At the HSE06@PBE level, ZrO2 [Ccce] (under +2% of biaxial strain in the (110) plane) shows a calculated widest gap near the Fermi level of 6.032 eV and a calculated gap between filled and empty levels of 6.032 eV. Experiment gives unstrained ZrO2 (phase not stated) a band gap of 5.7 eV (approximate).
According to PBE+D3(BJ), W4PS5Se2 [P3m1] (closely spaced dopants) has a calculated widest gap near the Fermi level of 0.319 eV and a calculated gap between filled and empty levels of 0.000 eV.
According to PBE, Te on the Cl site (next to 6 K) in CsK5Cl6 [C2/m] (dopant: Te, 5.56%) (remark: doubtful) has a calculated widest gap near the Fermi level of 3.046 eV.
At the PBEsol level, 2H-SiC (biaxially strained by -0.75% in the (0001) plane) shows a calculated widest gap near the Fermi level of 2.023 eV and a calculated gap between filled and empty levels of 2.023 eV. Measurements on unstrained SiC (2H, P63mc) find a band gap of 3.3 eV.
According to HSE06, MgCd2ZnSe4 [R3m] has a calculated widest gap near the Fermi level of 2.023 eV and a calculated gap between filled and empty levels of 2.023 eV.
At the HSE06@PBE level, N on the O site in rutile SnO2 (+2% biaxial strain in the (001) plane, 1/16 doping) shows a calculated widest gap near the Fermi level of 2.657 eV, a calculated gap between filled and empty levels of 2.657 eV, a net spin moment of the cell of 1 μB and a largest spin moment on one atom of 0.309 μB. Experimentally, undoped SnO2 (rutile, P42/mnm) has a band gap of 3.7 eV (0 K).
According to PBE, a neutral Ga vacancy defect (site 1 of 3) in Ga7Te10 [R32] (34-atom supercell) has a calculated widest gap near the Fermi level of 0.668 eV and a calculated gap between filled and empty levels of 0.000 eV.
According to HSE06, a neutral O vacancy defect in sinoite (Si2N2O) (40-atom supercell) has a calculated widest gap near the Fermi level of 5.696 eV and a calculated gap between filled and empty levels of 5.696 eV.
At the HSE06@PBE level, a neutral Se vacancy defect (site 1 of 2) in Ga2SeS [P3m1] (32-atom supercell) shows a calculated widest gap near the Fermi level of 0.868 eV and a calculated gap between filled and empty levels of 0.868 eV.
According to HSE06@PBE, Se substituting for I (3-fold site) in orthorhombic BaI2 [Pnma] (12.5% Se) has a calculated widest gap near the Fermi level of 2.098 eV, a calculated gap between filled and empty levels of 1.683 eV, a net spin moment of the cell of 1 μB and a largest spin moment on one atom of 0.305 μB.
According to PBEsol, Zn on the Ga site (site 1 of 3) in InGaP2 [P3m1] (1 in every 9 substituted) has a calculated widest gap near the Fermi level of 0.638 eV and a calculated gap between filled and empty levels of 0.000 eV. Experimentally, undoped Ga0.5In0.5P (alloy, F-43m) has a band gap of 1.9 eV (298 K, direct, random alloy (disordered Ga/In)).
At the WC level, Sn on the Al site in Ga2Al2AsP3 [Fmm2] (1 in every 8 substituted) shows a calculated widest gap near the Fermi level of 1.211 eV and a calculated gap between filled and empty levels of 0.000 eV.
At the WC level, a neutral Se vacancy defect in CdHgSSe [Pmm2] (32-atom supercell) shows a calculated widest gap near the Fermi level of 0.780 eV and a calculated gap between filled and empty levels of 0.780 eV.
At the HSE06@PBE level, neutral antisite As on the P sublattice in In2PAs [P3m1] (36-atom supercell) shows a calculated widest gap near the Fermi level of 0.861 eV and a calculated gap between filled and empty levels of 0.861 eV.
At the r2SCAN level, N on the O site (site 1 of 3) in CaFeSi2O6 hedenbergite (dopant: N, 8.33%) (remark: doubtful) shows a calculated widest gap near the Fermi level of 0.756 eV.
At the PBE0 level, a neutral native C interstitial in calcite-type ZnCO3 (40-atom supercell) shows a calculated widest gap near the Fermi level of 4.463 eV and a calculated gap between filled and empty levels of 4.463 eV.
According to HSE06, S on the Se site (site 3 of 4) in Bi3Sb3Se4Te5 [P1] (1 in every 8 substituted) has a calculated widest gap near the Fermi level of 0.402 eV and a calculated gap between filled and empty levels of 0.402 eV.
At the HSE06@PBE level, K on the Cs site (10-fold site) in Cs2P3 [Fmmm] (1 in every 12 substituted) shows a calculated widest gap near the Fermi level of 1.286 eV and a calculated gap between filled and empty levels of 1.286 eV.
At the PBE0@PBE level, Sn4SSe7 [P3m1] shows a calculated widest gap near the Fermi level of 1.683 eV and a calculated gap between filled and empty levels of 1.683 eV.
At the PBE level, Sn on the Al site in AlGaH6 [Imma] (1 in every 4 substituted) shows a calculated widest gap near the Fermi level of 0.502 eV and a calculated gap between filled and empty levels of 0.000 eV.
At the HSE06@PBE level, SiO2 [P1] shows a calculated widest gap near the Fermi level of 7.464 eV and a calculated gap between filled and empty levels of 7.464 eV. Measurements on SiO2 (quartz, P3121) find a band gap of 9.0 eV (approximate).
According to r2SCANh, In2Ga2P3As [R3m] has a calculated widest gap near the Fermi level of 0.782 eV and a calculated gap between filled and empty levels of 0.782 eV.
At the r2SCANh level, GeSi9 [I-4] shows a calculated widest gap near the Fermi level of 1.235 eV and a calculated gap between filled and empty levels of 1.235 eV.
At the PBE+D3(BJ) level, W2MoS4Se2 [P3m1] shows a calculated widest gap near the Fermi level of 0.705 eV and a calculated gap between filled and empty levels of 0.705 eV.
According to LAK, Ga2S2Te [I41md] has a calculated widest gap near the Fermi level of 2.574 eV and a calculated gap between filled and empty levels of 2.574 eV.
According to PBE, a neutral As vacancy defect in LiGaAsI [R3m] (28-atom supercell) has a calculated widest gap near the Fermi level of 0.659 eV and a calculated gap between filled and empty levels of 0.000 eV.
At the PBE+D3(BJ) level, a neutral Si-on-Ge antisite (site 1 of 3) in Ge3Si3N8 [Cc] (28-atom cell) shows a calculated widest gap near the Fermi level of 3.296 eV and a calculated gap between filled and empty levels of 3.296 eV.
According to mBJ, Ga2AlN3 [Immm] has a calculated widest gap near the Fermi level of 2.869 eV and a calculated gap between filled and empty levels of 2.869 eV. In experiments on Ga2AlN3 (alloy, P63mc), the band gap is 4.09 eV (film, photoluminescence peak).
According to LDA, Cl on the O site (2-fold site) in Li2Si2O5 [Ccc2] (1 in every 20 substituted) has a calculated widest gap near the Fermi level of 4.321 eV and a calculated gap between filled and empty levels of 0.018 eV.
At the LAK level, Mg2SSe [P-4m2] shows a calculated widest gap near the Fermi level of 3.763 eV and a calculated gap between filled and empty levels of 3.763 eV.
According to PBE, HfSnS2Se2 [Pm] has a calculated widest gap near the Fermi level of 0.216 eV and a calculated gap between filled and empty levels of 0.000 eV.
According to LDA, neutral H at an interstitial site in YSc2Ga2N5 [R-3m] (30-atom supercell) has a calculated widest gap near the Fermi level of 0.931 eV and a calculated gap between filled and empty levels of 0.000 eV.